Crystal; Space group; Case; Theory; Volume [Å³/atom]; measured
D019 Ti3Al; -; (0001) biaxial strain, ε = -2.25%; PBEsol; 15.6; unstrained Ti3Al (P63/mmc): volume = 16.72 Å³/atom (300 K, diffraction)
mcconnellite (CuCrO2); -; pressurized to 6 GPa; PBE; 10.8; CuCrO2 (R-3m) at ambient pressure: volume = 10.91 Å³/atom (diffraction)
trigonal Cd4Mg2S3Se3; P3m1, trigonal; -; PBEsol; 25.6; -
orthorhombic FePtPdNi; Pmmm, orthorhombic; (100) biaxial strain, ε = +1.2%; PBEsol; 13.2; -
monoclinic Cd4SeTe3; Cm, monoclinic; -; PBE; 34.3; -
B20 CoSi; -; -; PBE; 10.9; -
AlCu; Pm-3m; at 8 GPa; PET-OMAD-S (machine-learned potential); 12.2; AlCu (C2/m) at ambient pressure: volume = 14.03 Å³/atom (diffraction)
trigonal In2AlN3; P3m1, trigonal; -; PBE; 14.3; -
trigonal MnFe5; P-3m1, trigonal; (0001) biaxial strain, ε = -0.75%; MEAM (force field); 11.7; -
orthorhombic PbTa3C2Ge2; Cmm2, orthorhombic; -; PBE; 20.3; -
Al2SeS; P-6m2; -; PBE+D4; 22.9; -
monoclinic In3Cu5O4; C2/m, monoclinic; pressurized to 10 GPa; MACE-MPA-0 (machine-learned potential); 14.0; -
monoclinic Mo4Se5Te3; Pm, monoclinic; -; rev-vdW-DF2; 22.4; -
tetragonal La2ScAlO6; P4/mmm, tetragonal; -; SevenNet-l3i5+D3(BJ) (machine-learned potential); 12.1; -
CdHgS2; R3m; -; PBE; 26.4; -
hexagonal NaBiO2; P6_3/mmc, hexagonal; -; SevenNet-l3i5 (machine-learned potential); 19.4; NaBiO2 (C2/c): volume = 15.60 Å³/atom (diffraction)